With PBE, we obtain for ordered Si0.375Ge0.625 [P-43m] a compression modulus of 71 GPa.
Calculations on ordered Ta0.6Nb0.4C [R-3m] with PBE yield a lattice parameter along the a axis of 3.168 angstrom and a cell parameter along the c axis of 38.80 angstrom.
Calculations on ordered NiGe0.5Si0.5 [Pmm2] with LDA yield an electronic DOS in a window of about ±0.2 eV centered on the Fermi energy of 0.313 states/eV per atom and a mean carrier speed at the Fermi energy of 5.793 10⁵ m/s.
Calculations on Co4 Rh1 (110) [I4/m] (7.9 Å film) with RPBE yield an E_vac − EF of 3.69 eV.
Calculations on Si4 Ta1 W1 [P-1] with PBEsol yield an elastic Debye temperature θD of 581.8 K.
With PBE, we obtain for the (100) surface plane of zirconium orthogermanate (ZrGeO4) [Cmmm] (9.8 Å film) an ionization energy of 7.41 eV.
With r2SCAN+D3(BJ)-ATM, we obtain for C6 Mo1 Si2 Ti3 (100) [C2] (14.5 Å film) an E_vac − EF of 3.84 eV.
With PBE, we obtain for the N_C defect (next to 1 Si) in ordered Ge0.5SiSn0.5C [P3m1] (25% N) (remark: doubtful) an electronic DOS in a window of about ±0.4 eV centered on the Fermi energy of 0.143 states/eV per atom.
With r2SCAN+rVV10, we obtain for the (100) surface of Ni2Cu3 [C2/m] (7.2 Å film) an E_vac − EF of 4.84 eV.
Calculations on the (010) surface of Pd4Au3Ag2In3 [Imm2] (12.6 Å film) with vdW-DF-cx (remark: doubtful) yield an electronic DOS in a window of about ±0.2 eV centered on the Fermi energy of 0.423 states/eV per atom.
Calculations on ordered AlAs0.375P0.125Sb0.5 [R3m] with MACE-MPA-0 (machine-learned potential) yield an average volume per atom of 25.9 Å3/atom.
With PBE, we obtain for the (010) surface plane of nickel trialuminide (NiAl3) [P21/m] (8.6 Å film) an E_vac − EF of 4.01 eV.
Calculations on rutile vanadium(IV) oxide (100) [P42/mnm] (11.3 Å film) with LDA yield an electronic DOS in a window of about ±0.2 eV centered on the Fermi energy of 0.638 states/eV per atom.
Calculations on a thin (100)-oriented layer of ordered W0.5Mo0.5Si2 (about 8 Å thick ({001} on the underlying tetragonal axes)) with PBE yield a lattice parameter along the a axis of 3.226 angstrom, a unit-cell parameter b of 6.451 angstrom, a mean distance to the closest neighbouring atom of 2.546 angstrom and a z_max − z_min of the atomic positions of 6.343 angstrom.
Calculations on the Sb_As (q = 0) defect in ordered In0.5Ga0.5As0.5Sb0.5 [R3m] (28-atom cell, from the pure elements) with PBEsol yield a defect formation enthalpy ΔHf of 0.42 eV.
With HSE06@PBE, we obtain for a free-standing 2D crystal of 2H-tungsten(IV) sulfide [P63/mmc] (3 layers) a calculated Eg of 1.78 eV. As measured, WS2 (P63/mmc) has an optical gap of 1.98 eV (nanostructure, 1 layer, room-temperature photoluminescence).
With PET-OMAD-S (machine-learned potential), we obtain for ordered GaP0.5As0.5 [Pmn21] an arithmetic mean of the Voigt and Reuss shear moduli of 41.18 GPa, a Young's modulus E in the Hill approximation of 103.4 GPa, a Hill-averaged Poisson ratio of 0.256, a Vickers hardness (empirical model) of 6.218 GPa, a longitudinal sound velocity vl (polycrystalline) of 5.127 km s⁻¹ and a polycrystalline transverse sound velocity of 2.938 km s⁻¹.
Calculations on ordered Na0.5Li0.5AlO2 [C2221] with PBEsol yield a longitudinal sound velocity vl (polycrystalline) of 7.390 km s⁻¹, a polycrystalline transverse sound velocity of 4.051 km s⁻¹ and an elastic Debye temperature θD of 594.0 K.
With PBEsol, we obtain for the Ag_i (q = 0) defect in Ag3 Li1 [P63/mmc] (under +3% of biaxial strain in the (0001) plane, 24-atom cell) (remark: doubtful) an electronic DOS in a window of about ±0.4 eV centered on the Fermi energy of 0.245 states/eV per atom.
Calculations on P2 Pb1 Sn1 [P3m1] with r2SCAN+D3(BJ) yield a calculated Eg of 0.85 eV.
With PBEsol, we obtain for Ge2 O6 Ti1 (001) [C2] (5.8 Å film) a calculated Eg of 2.50 eV.
Calculations on N8 Si3 Zr3 [Pm] with PBE yield a mass density of 4.089 g/cc, a mean distance to the closest neighbouring atom of 1.834 angstrom, a lattice parameter along the a axis of 7.988 angstrom, a unit-cell parameter b of 3.177 angstrom, a cell parameter along the c axis of 8.386 angstrom and an angle between the a and c axes of the conventional cell of 116.2 deg.
Calculations on As1 Ga1 In1 N1 (11-20) [R3m] (5.6 Å film) with PBE yield an electron affinity χ of 4.53 eV.
Calculations on Cd1 Pb1 S2 (10-10) [R-3m] (4.6 Å film) with SCAN yield a calculated minimum direct energy gap of 1.860 eV.
With r2SCAN, we obtain for the V_Ge (q = 0) defect in Ge1 Hf1 Mg2 O6 [R3] (40-atom cell, from the pure elements) a defect formation enthalpy ΔHf of 11.04 eV.
Calculations on Fe3 Ni2 (100) [C2/m] (11.3 Å film) with LDA (remark: doubtful: it includes the strain energy of another functional's geometry) yield a surface energy γ of 2.70 J/m².
With PBE+D3(BJ), we obtain for ordered In0.5Ga0.5N (11-20) [P3m1] (8.4 Å film) an ionization energy of 5.39 eV.
Calculations on a free-standing 2D crystal of Bi1 Sb3 Se4 Te2 [Pm] (2 layers) with HSE06@PBE yield an electron affinity χ of 4.54 eV.
Calculations on the (111) surface of In [Im-3m] (8.8 Å film) with r2SCAN yield an E_vac − EF of 3.98 eV. In experiments on In (I4/mmm), the work function is 4.2 eV (clean surface in vacuum).
Calculations on the (100) surface of CaBe2Ge2 [P4/nmm] (5.9 Å film) with RPBE+D3 (remark: doubtful) yield an electronic DOS in a window of about ±0.2 eV centered on the Fermi energy of 0.452 states/eV per atom.
With r2SCAN, we obtain for trigonal tellurium (0001) [P3121] (8.0 Å film) a surface energy γ of 0.55 J/m².
Calculations on As1 Ga4 In2 P5 [Cm] with LDA yield an effective mass of electrons of 0.09 m0.